Computed values

Compound & Symmetry & System & Theory & Calculated E_g [eV] & observed \\
\hline
Sc₂BiAlO₆ & R3 & - & HSE06 & 3.63 & - \\
HfWSi₄ & C2/m & - & LDA & 0.00 & - \\
ordered Zr₀.₅Ti₀.₅O₂ & P4̄m2 & - & r2SCAN & 2.74 & Zr0.5Ti0.5O2 (alloy, Pbcn): band gap 3.65 eV (diffuse reflectance at room temperature) \\
Y6InAlN8 & P-42m & - & HSE06 & 1.75 & - \\
TaMnFe & Amm2 & - & PBEsol & 0.00 & - \\
InAlAsBi & P3m1 & on the lattice of InAlAsSb & PBE & 0.00 & - \\
NbVN₂ & Pmm2 & - & HSE06 & 0.00 & - \\
Ni2MnGa & Fm-3m & +0.75% uniaxial strain along [111] & PBEsol & 0.00 & unstrained Ni2MnGa (phase not stated): band gap 0 eV (metallic, no gap) \\
willemite-II Si3N4 & I-43d & -1.5% biaxial strain in the (111) plane & r2SCAN & 4.66 & unstrained Si3N4 (amorphous): band gap 5.0 eV (stoichiometric) \\
SrLaFeTiO₆ & F4̄3m & - & SCAN & 0.80 & - \\
Ga2Al2As3Bi & Pm & - & vdW-DF2 & 0.00 & - \\
Zr2GeSiO8 & I-4 & +1.5% biaxial strain in the (110) plane & GLLB-SC & 6.76 & - \\